Calculated properties

Ni3Pt4In (space group Pmmm, #47) / DFT (PBEsol) / average volume per atom: 14 Å^3/atom
rubidium difluoroiodate (space group Pca2_1, #29) / r2SCAN meta-GGA / average volume per atom: 19 Å^3/atom
Sc2TaC2 (space group C2/c) / HSEsol / average volume per atom: 14 Å^3/atom
CaNi2Pd2Ga6 (space group Amm2, #38) / r2SCAN meta-GGA / average volume per atom: 16 Å^3/atom
ordered Ge0.75Si0.25 (space group I-42d, #122) / r2SCAN+D3(BJ) / average volume per atom: 22 Å^3/atom
Cr3C2 (space group Cmcm) / r2SCAN meta-GGA / average volume per atom: 9 Å^3/atom; vs lab value: Cr3C2 (Pnma): volume 8.98 Å³/atom (diffraction)
BaSrPdAg (space group C2, #5) / DFT (PBEsol) / average volume per atom: 30 Å^3/atom
Ba4CrCuF12 (space group C2/m, #12) / r2SCAN meta-GGA / average volume per atom: 16 Å^3/atom
Co4ZnGa3 (space group P4/mmm) / DFT (PBEsol) / average volume per atom: 11 Å^3/atom
Zn2SiO4 (space group I-42m) / r2SCAN meta-GGA / average volume per atom: 12 Å^3/atom; vs lab value: Zn2SiO4 (R-3): volume 12.52 Å³/atom (diffraction)
Ce4CuPt3In2 (space group Amm2, #38) / DFT (PBEsol) / average volume per atom: 22 Å^3/atom
cadmium bromide (space group P6_3mc, #186) / DFT-LDA / average volume per atom: 27 Å^3/atom
Ti2VIr3 (space group P4/mmm) / r2SCAN meta-GGA / average volume per atom: 15 Å^3/atom
Hf3Co6B3SiGe2 (space group Fmm2, #42) / PET-OMat-S (machine-learned potential) / average volume per atom: 12 Å^3/atom
Ti3MoPt (space group Cmcm, #63) / EAM (force field) / average volume per atom: 17 Å^3/atom
Mg2MnGaN4 (space group Pmn21) / HSE06 hybrid DFT / average volume per atom: 12 Å^3/atom
Ag2AlGaTe4 (space group P2_1, #4) / PET-OMat-S (machine-learned potential) / average volume per atom: 31 Å^3/atom
Ga2ScIn3N6 (space group P1, #1) / HSE06 hybrid DFT / average volume per atom: 14 Å^3/atom
LiCu3AgZn4 (space group Imm2, #44) / DFT (PBEsol) / average volume per atom: 13 Å^3/atom
Mg2ZrO4 (space group C2/m) / DFT (PBEsol) / average volume per atom: 13 Å^3/atom
Ti2Pt2GaSb (space group I-42d) / r2SCAN meta-GGA / average volume per atom: 19 Å^3/atom
HfAu2Al (space group P6_3/mmc, #194) / MACE-MPA-0 (machine-learned potential) / average volume per atom: 18 Å^3/atom
Ta4V2MnCo5 (space group Amm2, #38) / DFT (PBEsol) / average volume per atom: 13 Å^3/atom
Cs2SrSnGeSe4 (space group Cm) / SevenNet-0 (machine-learned potential) / average volume per atom: 36 Å^3/atom
ramsdellite-type titanium dioxide / r2SCAN meta-GGA / average volume per atom: 11 Å^3/atom; vs lab value: volume 11.43 Å³/atom (diffraction)
Lu2SnGeO7 (space group Imma, #74) / DFT (PBEsol) / average volume per atom: 12 Å^3/atom
RuNiAl2 (space group P4/mmm, #123) / SevenNet-l3i5 (machine-learned potential) / average volume per atom: 13 Å^3/atom
Pd2Co2Ni2Si3 (space group Amm2, #38) / DFT (PBEsol) / average volume per atom: 12 Å^3/atom
HfZrTaTiO8 (space group P2, #3) / SevenNet-l3i5 (machine-learned potential) / average volume per atom: 14 Å^3/atom
Ni3Bi2Te2 (space group C2/m, #12) / PET-OMat-S (machine-learned potential) / average volume per atom: 21 Å^3/atom
Zr3Ni4Si4 (space group Immm, #71) / DFT (PBEsol) / average volume per atom: 14 Å^3/atom
Fe2Pt2Ni7 (space group C2/m, #12) / MACE-MPA-0 (machine-learned potential) / average volume per atom: 12 Å^3/atom